Calculated properties

[r²SCAN+rVV10] Pb2CdO2Cl2 (C2/m, #12): volume = 21.4 Å³/atom
[PBEsol] Ta2OsRu (C2, #5): volume = 15.7 Å³/atom
[r²SCAN] MgCd3Se4 (P-43m): volume = 28.2 Å³/atom
[PET-OMAD-S+D3(BJ) (machine-learned potential)] Sc2Sb2Se3Te3 (Cm, #8): volume = 25.5 Å³/atom
[PET-OMAD-S (machine-learned potential)] Ag3Al2GaS6 (P31m, #157): volume = 18.0 Å³/atom
[PBEsol] Hg2ZnSe3 (P3m1, #156): volume = 26.6 Å³/atom
[PBEsol] HfNbTi2C4 (P-1, #2): volume = 10.8 Å³/atom
[r²SCAN] TaTi2SiC4 (P3m1): volume = 12.7 Å³/atom
[r²SCAN+D3(BJ)] Zr3TaS8 (R-3m): volume = 22.1 Å³/atom
[PET-OMat-S (machine-learned potential)] Pb4Se3Te (P21/m): volume = 31.3 Å³/atom
[r²SCAN] MoAl4 (Cm, #8): volume = 15.8 Å³/atom
[PBEsol] Pt6Cu5Sb (Immm, #71): volume = 13.9 Å³/atom
[PBEsol] Sr3LiIn2 (P2/m, #10): volume = 32.8 Å³/atom
[r²SCAN+rVV10] SnMoSe4 (Cm, #8): volume = 23.3 Å³/atom
[SevenNet-0 (machine-learned potential)] Sr2HfBiO6 (C2/m): volume = 15.1 Å³/atom
[PBEsol] MnPd4Al5 (P4/mmm): volume = 13.7 Å³/atom
[HISS] AuAlS2 (C2/m): volume = 19.2 Å³/atom
[PBEsol] FeRu4Co4Ni (P4/m, #83): volume = 11.7 Å³/atom
[rev-vdW-DF2] ordered PdSe0.5S1.5 (P21, #4) (remark: doubtful: it relaxed to a cell whose proportions differ from the given one's by over 8%): volume = 19.8 Å³/atom
[SevenNet-l3i5 (machine-learned potential)] Ir3SeSTe4 (Cm): volume = 22.7 Å³/atom
[MACE-MPA-0 (machine-learned potential)] Sr2Pb4TeSe5 (C2/m, #12): volume = 31.7 Å³/atom
[r²SCAN] Mn3Rh2Pt (P-3m1): volume = 14.2 Å³/atom
[PET-OMat-S (machine-learned potential)] Al12Si (Im-3): volume = 16.9 Å³/atom
[r²SCAN] NiPbF6 (R-3, #148): volume = 13.4 Å³/atom; vs expt.: volume 13.71 Å³/atom (diffraction)